DD-r2SCANH run on KNdW2O8 (C2/m) (remark: 4f levels left out) finished: calculated VBM–CBM gap = 6.29 eV
DD-RSH-CAM with spin-orbit coupling run on La2Zn2O5 (No. 62) finished: calculated VBM–CBM gap = 4.72 eV
GW (G₀W₀@r2SCAN) run on ilmenite-type ZnTiO3 (R-3), start: r²SCAN finished: calculated VBM–CBM gap = 5.06 eV [experiment: band gap = 3.06 eV]
HSE06 run on AlSbO3 (R-3) finished: calculated VBM–CBM gap = 3.83 eV
HSE06 run on GaAl3N4 (No. 6) finished: calculated VBM–CBM gap = 4.96 eV [experiment: Al0.75Ga0.25N (alloy, wurtzite, P63mc): band gap = 5.25 eV (film, 300 K, deep-UV photoluminescence)]
HSE06 run on Sr19Al9N9 (No. 12) finished: calculated VBM–CBM gap = 0.00 eV
r2SCAN run on LiGdS2 (No. 166) finished: calculated VBM–CBM gap = 1.94 eV
r2SCAN run on CaIr2Ga2 (P4/nmm) finished: calculated VBM–CBM gap = 0.00 eV
r2SCAN run on Zn2Ti3O8 (No. 186) finished: calculated VBM–CBM gap = 2.73 eV
DD-r2SCANH with spin-orbit coupling run on Ag2AlBS4 (No. 82) finished: calculated VBM–CBM gap = 3.69 eV
r2SCAN+rVV10 run on Ba2Cu2HfS5 (C2/m) finished: calculated VBM–CBM gap = 0.35 eV
HSE06 run on Rb3Se5 (No. 1) finished: calculated VBM–CBM gap = 1.62 eV
HSE06 run on PbSb2Te4 (No. 166) finished: calculated VBM–CBM gap = 0.61 eV
HSE06 run on NaGd2CuS4 (Cmcm) finished: calculated VBM–CBM gap = 1.89 eV
GW (G₀W₀@r2SCAN) run on Y3Ga5O12 (Ia-3d), start: r²SCAN finished: calculated VBM–CBM gap = 6.05 eV [experiment: band gap = 6.6 eV (garnet, 298 K)]
DD-r2SCANH with spin-orbit coupling run on CaZnO2 (No. 62) finished: calculated VBM–CBM gap = 4.81 eV